DFT results

When bulk C1 Si1 (phase not stated) is measured, the band gap is 3.3 eV. GGA-PBE predicts that a (11-20)-oriented C1 Si1 surface (space group No. 156) (9.3 Å slab) has a calculated bandgap energy of 0.0 eV. GGA-PBEsol predicts that the (110) surface of Pb3S2Se (space group I4/mmm) (6.1 Å film) has a calculated bandgap energy of 1.4 eV. HSE gives a thin film exposing the (110) face of Se1 Zn1 (~12 Å thick, outermost Se replaced by S) a calculated bandgap energy of 2.7 eV. GGA-PBEsol gives a (100)-oriented Ag1 As2 Ba1 Rh1 surface (space group No. 119) (8.9 Å slab) a calculated bandgap energy of 0.0 eV. Measurements on GaTe0.5Se0.5 (alloy, monoclinic, C2/m) find a band gap of 1.8 eV (nanostructure, photoluminescence). LDA predicts that a sheet of Ga2TeSe (space group R3m) (3 layers) has a calculated bandgap energy of 0.5 eV. GGA-PBE predicts that a (110)-oriented ordered Mg0.8Zn0.2O surface (space group No. 87) (4.7 Å slab) has a calculated bandgap energy of 1.8 eV. HSE03 gives a (10-10)-oriented ordered NaCl0.5Br0.5 surface (space group No. 166) (10.8 Å slab) a calculated bandgap energy of 3.8 eV. In the lab, bulk In2S3 (I41/amd) shows a band gap of 1.96 eV. HSE predicts that the (11-20) surface of In2S3 (space group R-3) (9.7 Å film) has a calculated bandgap energy of 2.2 eV. HSE gives HfZr2S2Se2Te2 (space group C2) a calculated bandgap energy of 0.7 eV. GGA-PBEsol gives the (100) surface of SnGeO4 (space group P-421m) (4.6 Å film) a calculated bandgap energy of 2.5 eV. HSE06@PBE gives a (010)-oriented Cs1 In1 Te3 surface (space group No. 14) (19.9 Å slab) a calculated bandgap energy of 1.8 eV. GW (G0W0 from PBE) gives Al6 As3 P2 Sb1 (space group No. 8) a calculated bandgap energy of 1.9 eV. Measurements on K (bcc, Im-3m) find a band gap of 0 eV (a metal, no gap). GGA-PBE gives face-centered cubic K a calculated bandgap energy of 0.0 eV. HSEsol gives a (001)-oriented Mg4 O1 Sb2 surface (space group No. 139) (21.6 Å slab) a calculated bandgap energy of 0.3 eV. GGA-PBEsol gives Cd1 Mg1 O4 Zn2 (space group No. 8) a calculated bandgap energy of 0.8 eV. GGA-PBEsol predicts that a (11-20)-oriented Al1 Ga2 In1 Sb4 surface (space group No. 160) (11.0 Å slab) has a calculated bandgap energy of 0.5 eV. HSE predicts that a 2D form of Hf1 Pt3 S3 Se3 Te2 has a calculated bandgap energy of 0.9 eV. GGA-PBEsol gives a (100)-oriented B2 Co1 Ni1 surface (space group No. 11) (11.1 Å slab) a calculated bandgap energy of 0.0 eV. As measured, HfTiO4 (orthorhombic, Pbcn) has an optical gap of 3.42 eV (film, annealed, indirect allowed transition, XPS Hf:Ti 0.38:0.62, optical absorption). HSEsol predicts that the (100) surface of HfTiO4 (space group Pmn21) (3.9 Å film) has a calculated bandgap energy of 5.9 eV. HSE06@PBE gives cubic Cs2AgInCl6 a calculated bandgap energy of 2.4 eV. GW (G0W0 from PBE) predicts that Ba2ZrHfO6 (space group Fm-3m) has a calculated bandgap energy of 4.8 eV. HSE06@PBE predicts that a 2D form of 3R-MoS2 (4 monolayers) has a calculated bandgap energy of 1.4 eV. GGA-PBE predicts that a thin film exposing the (10-10) face of Te1 Zn1 (~7 Å thick, outermost Te replaced by S) has a calculated bandgap energy of 1.9 eV. HSE predicts that SnPbZrTiO6 (space group Pmm2) has a calculated bandgap energy of 2.5 eV.